Calculated properties

Task: estimate the PET-OMat-S (machine-learned potential) result for the Ni-Zn-Al compound NiZnAl₄ (I422, no. 97).
Answer: volume 15.0 Å³ per atom

Task: estimate the LDA result for Mg₂CdCuZn₄O₈ (Pm, no. 6).
Answer: volume 11.8 Å³ per atom

Q: What does r²SCAN give for cadmium mercury zinc telluride (CdHg₂Zn₂Te₅) (Imm2, no. 44)?
A: The volume is 32.6 Å³ per atom.

Task: estimate the r²SCAN result for the Au-Cu-Sn compound AuCu₃Sn₄ (P3̄m1, no. 164).
Answer: volume 19.6 Å³ per atom

Task: estimate the SevenNet-l3i5 (machine-learned potential) result for hafnium titanate (I4̄m2, no. 119).
Answer: volume 13.0 Å³ per atom

Q: What does GGA-PBEsol give for perovskite barium zirconium trisulfide?
A: The volume is 24.3 Å³ per atom.

Q: What does GGA-PBE give for AlB3N2AsP (Cm)?
A: The volume is 15.4 Å³ per atom.

Task: estimate the SevenNet-0+D3(BJ) (machine-learned potential) result for barium bismuth niobium oxide (Ba₂BiNbO₆) (I4/m, no. 87).
Answer: volume 16.0 Å³ per atom

Q: What does Stillinger-Weber (force field) give for cubic cadmium(II) sulfide (F4̄3m, no. 216)?
A: The volume is 24.8 Å³ per atom.
In the lab, it shows a volume of 24.81 Å³/atom (diffraction).

Q: What does LDA give for Sc₃BTl (Pm3̄m, no. 221)?
A: The volume is 19.2 Å³ per atom.
As measured, it has a volume of 18.47 Å³/atom (diffraction).

Task: estimate the r2SCAN+rVV10 result for GeBiSbTe₄ (R3m, no. 160).
Answer: volume 31.9 Å³ per atom

Q: What does GGA-PBE give for scandium indium nitride (Sc₂InN₃) (Immm, no. 71)?
A: The volume is 12.0 Å³ per atom.

Task: estimate the r²SCAN result for Cd2SiGeAs4 (I-4).
Answer: volume 24.6 Å³ per atom

Task: estimate the GGA-PBEsol result for InGaAsP (I2₁2₁2₁, no. 24).
Answer: volume 23.9 Å³ per atom

Q: What does PET-MAD-S 1.6 (machine-learned potential) give for Zn4SeO3 (P-43m)?
A: The volume is 14.0 Å³ per atom.

Task: estimate the MACE-MPA-0 (machine-learned potential) result for Ba₄SO₃ (Pm3̄m, no. 221).
Answer: volume 25.3 Å³ per atom